formula; space group; case; theory; remark; result; experiment
SrAl2Si2; -; (11-20) film, about 8 Å thick (on the ordered crystal's own axes), with Ca for the outermost Sr; PBEsol; -; "mean distance to the nearest neighbour 2.591 Å; height between the outermost atoms 6.520 Å; distance from a replaced site to the nearest atom of the rest of the film 2.957 Å"; -
B20 rhenium monosilicide(001) slab; -; 9.5 Å thick; r2SCAN+rVV10; doubtful: it includes the strain energy of another functional's geometry; surface energy 2.84 J/m2; -
manganese(II) sulfide; Fm-3m, no. 225; -; LDA; -; volume 13.6 Å³/atom; MnS (F-43m): volume = 21.95 Å³/atom (diffraction)
yttrium nitride(001) slab; Fm-3m, no. 225; 14.5 Å thick; LDA; -; "mean distance to the nearest neighbour 2.338 Å; distance between the film's outermost nuclei 11.91 Å; shortest distance between two atoms 2.297 Å"; -
zirconium diarsenide; Pnma, no. 62; V_Zr⁰, 24 atoms per supercell; r2SCAN+rVV10; -; density of states within about 0.4 eV of the Fermi level 0.302 states/eV per atom; -
Sr2HfSnO6; C2/m; -; WC; doubtful: it includes the strain energy of another functional's geometry; formation energy -2.96 eV/atom; -
Pb₄Te₃Se; Pm-3m, no. 221; -; PBEsol; -; volume 32.0 Å³/atom; -
AlB₃P₄; P-43m, no. 215; -; PBEsol; -; "density 2.780 g/cm³; mean distance to the nearest neighbour 2.050 Å; lattice constant a 4.784 Å; mean distance from B to its 4 nearest neighbours 2.025 Å; mean distance from Al to its 4 nearest neighbours 2.228 Å"; -
LaY2Al3O9; P-3m1; -; SevenNet-0 (machine-learned potential); -; volume 10.6 Å³/atom; -
tungsten diselenide; -; V_Se⁰ in a sheet, 36-atom cell, W-rich growth conditions; WC; doubtful: it includes the strain energy of another functional's geometry; formation energy 1.96 eV; -
HfTiTa2O8; I4/mmm; -; r2SCAN; -; largest spin moment on one atom 1.061 μB; -
scandium tantalum oxide (Sc₃TaO₇); C222₁, no. 20; -; PBE; doubtful: it includes the strain energy of another functional's geometry; formation energy -3.25 eV/atom; -